DFT results

DFT-r2SCAN run on Sc2SnTe4 [R-3m, rhombohedral] finished: bulk modulus K = 23 GPa
DFT-r2SCAN run on Hf2Al3 [Fdd2], (100) surface (remark: on (100), next to Al and Hf) finished: r2SCAN final-state (FS) energy of CH4 split into neighbouring adsorbates = -0.82 eV
DFT-r2SCAN run on RaPtSi3 [I4mm, tetragonal], (100) surface finished: surface energy σ = 0.77 J m-2
r2SCAN+rVV10 run on Mg3TeSe2 [P-3m1, trigonal] finished: density = 4.48 g/cm3, energy relative to the most stable decomposition products = 42 meV per atom, cohesive energy of the solid = 3.51 eV atom⁻¹
DFT-r2SCAN run on Ti3Mn2Au [P-3m1] finished: V/N = 15.9 Å3/atom
HSEsol run on AuZn15Sn16Sb32 [P-4, tetragonal], without spin polarization finished: theoretical energy band gap = 0.00 eV
DFT-r2SCAN run on Na2SiP2 [Ibam] finished: ΔHf = -0.53 eV atom⁻¹
DFT-r2SCAN run on CsCl-type cobalt monosilicide [Pm-3m, cubic] finished: bulk modulus K = 214 GPa [observed: CoSi (P213): bulk modulus 207 GPa]
DFT-r2SCAN run on Cu3Al [Pmmn, orthorhombic] finished: transport spin polarization (negative if minority spins dominate) = 0.00 %, smallest principal value of the plasma frequency tensor = 7.36 eV, ωp (maximum over directions) = 8.94 eV, ρλ product = 7.9 10⁻¹⁶ Ω m², minimum ρλ over the transport axes = 6.8 10⁻¹⁶ Ω m², highest ρλ among the transport axes = 9.2 10⁻¹⁶ Ω m²
the RPA on formation and cohesion (on r2SCAN's orbitals) run on InSnSb [P3m1, trigonal] (remark: from white Sn) finished: RPA formation energy = -0.02 eV atom⁻¹
r2SCAN+rVV10 run on Ag16Hg7TiSn8Se32 [Cm] finished: total magnetic moment per atom = 0.00 μB per atom
r2SCAN, with faces that a learned potential relaxed and DFT didn't run on Nb9VO25 [I-4, tetragonal] finished: formation energy of a 5 nm nanoparticle from MLIP-relaxed slabs (no DFT relaxation) = -2.737 eV atom⁻¹